LAK run on tetragonal LaNi₂P₂ (space group I4/mmm, tetragonal) (remark: doubtful: it includes the strain energy of another functional's geometry) finished: enthalpy of formation = -0.93 eV atom⁻¹
SevenNet-l3i5 (machine-learned potential) run on tetragonal Ti₂RuCu (space group P4/mmm, tetragonal) finished: enthalpy of formation = -0.45 eV atom⁻¹
DFT-PBEsol run on tetragonal HgZn₂SeTe₂ (space group I4̄m2, tetragonal) finished: enthalpy of formation = -0.36 eV atom⁻¹
DFT (LDA) run on cubic NaLi₂P (space group Fm3̄m, cubic) finished: enthalpy of formation = -0.61 eV atom⁻¹
DFT-PBEsol run on γ-titanium monoaluminide finished: enthalpy of formation = -0.41 eV atom⁻¹; vs observed: formation enthalpy = -72.7 kJ/mol
DFT (LDA) run on TiCu2Pt (space group Fm-3m) finished: enthalpy of formation = -0.34 eV atom⁻¹
DFT-PBEsol run on L12 NbZn₃ finished: enthalpy of formation = -0.17 eV atom⁻¹
SevenNet-0 (machine-learned potential) run on tetragonal lead(II) titanate (space group P4mm, tetragonal) (remark: doubtful: it relaxed to a cell whose proportions differ from the given one's by over 8%) finished: enthalpy of formation = -2.36 eV atom⁻¹; vs observed: formation enthalpy = -1191 kJ/mol (single crystal, 298 K, Knudsen effusion mass spectrometry with DSC heat capacities)
DFT-PBE run on trigonal WMoCSi (space group P3m1, trigonal) finished: enthalpy of formation = -0.05 eV atom⁻¹
PET-OMAD-S (machine-learned potential) run on monoclinic BaSrCd₄As₄ (space group C2/m, monoclinic) finished: enthalpy of formation = -0.62 eV atom⁻¹
DFT-PBE run on tetragonal K₂PdBr₄ (dipotassium tetrabromopalladate) (space group P4/mmm, tetragonal) (remark: doubtful: it includes the strain energy of another functional's geometry) finished: enthalpy of formation = -1.26 eV atom⁻¹; vs observed: formation enthalpy = -908.8 kJ/mol
DFT-PBE run on cubic ordered HgTe₀.₂₅S₀.₇₅ (space group P4̄3m, cubic) finished: enthalpy of formation = -0.17 eV atom⁻¹